DFT results

ordered LaPd$_{2}$Ga$_{1.5}$Al$_{1.5}$ (space group P6/mmm) | PBEsol | elastic stiffness c33: 210.3 GPa | elastic stiffness c44: 55.27 GPa
CrB$_{2}$ (space group P6$_{3}$/mmc), fixed WB$_{2}$ cell | r2SCAN+rVV10 | elastic stiffness c33: 326.9 GPa | elastic stiffness c44: 132.2 GPa | ν (Hill average): 0.086 | polycrystalline P-wave velocity: 8.851 km/s | transverse wave speed c$_{T}$ in a polycrystalline solid: 5.958 km/s | Debye temperature from elastic wave velocities: 927.9 K; vs experiment: unstrained CrB2 (P6/mmm): Poisson's ratio 0.207 (300 K, Hill average of measured elastic constants), Debye temperature 726 K
ordered ZnS$_{0.5}$Se$_{0.5}$ (space group P-4m2) | r2SCAN+D3(BJ) | elastic stiffness c33: 101.6 GPa | elastic stiffness c44: 46.59 GPa | ν (Hill average): 0.306 | polycrystalline P-wave velocity: 4.970 km/s | transverse wave speed c$_{T}$ in a polycrystalline solid: 2.627 km/s | Debye temperature from elastic wave velocities: 318.7 K
ordered W$_{0.5}$Mo$_{0.5}$Te$_{2}$ (space group P-6m2) | r2SCAN+rVV10 | elastic stiffness c33: 43.81 GPa | elastic stiffness c44: 18.79 GPa | ν (Hill average): 0.194